First-principles data

r2SCAN predicts that Ni2In3Bi in Fmm2, orthorhombic has a bulk modulus of 88 GPa.

HSE06 predicts that ScCr2AlO6 in R3 has a bulk modulus of 230 GPa.

PET-MAD-S 1.6 (machine-learned potential) predicts that lithium hexafluoroplumbate (Li2PbF6) in R3, rhombohedral has a bulk modulus of 32 GPa.

PET-OMAD-S (machine-learned potential) gives Ta5Cu3 in P4/mmm, tetragonal a bulk modulus of 182 GPa.

HSE06+D3 predicts that carbon dioxide (CO2) in Cmce, orthorhombic (P = 0.5 GPa) has a bulk modulus of 11 GPa. In the lab, CO2 (Pa-3) at ambient pressure shows a bulk modulus of 8 GPa (from measured speeds of sound).

r2SCAN gives Ca3Cu3As2Sb in P-62m, hexagonal a bulk modulus of 69 GPa.

PET-MAD-S 1.6 (machine-learned potential) predicts that IrSnTe4 in C2, monoclinic has a bulk modulus of 38 GPa.

PBEsol gives W2B3 in Cmcm a bulk modulus of 347 GPa.

PET-MAD-S 1.6 (machine-learned potential) gives NaRa2ReO6 in Fm-3m, cubic a bulk modulus of 56 GPa.

PET-MAD-S 1.6+D3(BJ) (machine-learned potential) gives Be2HgZn2Te5 in I-4m2 a bulk modulus of 51 GPa.

MACE-MPA-0 (machine-learned potential) predicts that lithium barium orthosilicate (Li2BaSiO4) in I-42m, tetragonal has a bulk modulus of 80 GPa.

MACE-MPA-0 (machine-learned potential) gives Mg4Hg2SeTe5 in Cm a bulk modulus of 34 GPa.

PBEsol gives Ta3Ti3In2 in I4mm a bulk modulus of 137 GPa.

PET-MAD-S 1.6 (machine-learned potential) predicts that V2Pd3 in I4/mmm has a bulk modulus of 184 GPa.

MACE-MPA-0 (machine-learned potential) predicts that SrCa2Pt9 in R-3m, rhombohedral has a bulk modulus of 138 GPa.

PET-OMat-S (machine-learned potential) predicts that Nb2Cu3 in P4/nmm, tetragonal has a bulk modulus of 150 GPa.

MACE-MPA-0 (machine-learned potential) predicts that Mn2HgS2Te in Imm2 (remark: not the ground state) has a bulk modulus of 38 GPa.

PBEsol predicts that La2CdS4 in Fd-3m, cubic has a bulk modulus of 59 GPa.

PBEsol gives In2BP2As in Cm a bulk modulus of 80 GPa.

r2SCAN predicts that BaPdPO6 in P312, trigonal has a bulk modulus of 117 GPa.

PBEsol predicts that titanium monoantimonide (TiSb) in P213, cubic has a bulk modulus of 116 GPa.

PET-MAD-S 1.6 (machine-learned potential) predicts that FrKNaSb in P-3m1, trigonal has a bulk modulus of 11 GPa.

PET-OMAD-S (machine-learned potential) gives Cs4HClBr2 in P2/m, monoclinic a bulk modulus of 12 GPa.

PBEsol gives Cs2CuBrCl6 in I4/mmm a bulk modulus of 16 GPa.

PET-OMat-S (machine-learned potential) gives LaYMn2CSi2 in Cm, monoclinic a bulk modulus of 98 GPa.

PET-MAD-S 1.6 (machine-learned potential) gives Nb4Cu3 in P6/mmm, hexagonal a bulk modulus of 170 GPa.

MACE-MPA-0 (machine-learned potential) gives HfV2N3 in P21/m (on the lattice of HfTi2N3) a bulk modulus of 151 GPa.

WC gives Ba2HgSe2F2 in P-4m2, tetragonal a bulk modulus of 49 GPa.

LDA predicts that Zr2TiS6 in P-31m, trigonal has a bulk modulus of 47 GPa.

MACE-MPA-0 (machine-learned potential) gives Mo4GaGeC2 in P-6m2, hexagonal a bulk modulus of 188 GPa.

r2SCAN gives CsKPb2As2 in P3m1 a bulk modulus of 23 GPa.

PET-OMat-S (machine-learned potential) predicts that Ta8Ge in I4/mmm, tetragonal (remark: doubtful: the cell is unstable against strain in DFT) has a bulk modulus of 180 GPa.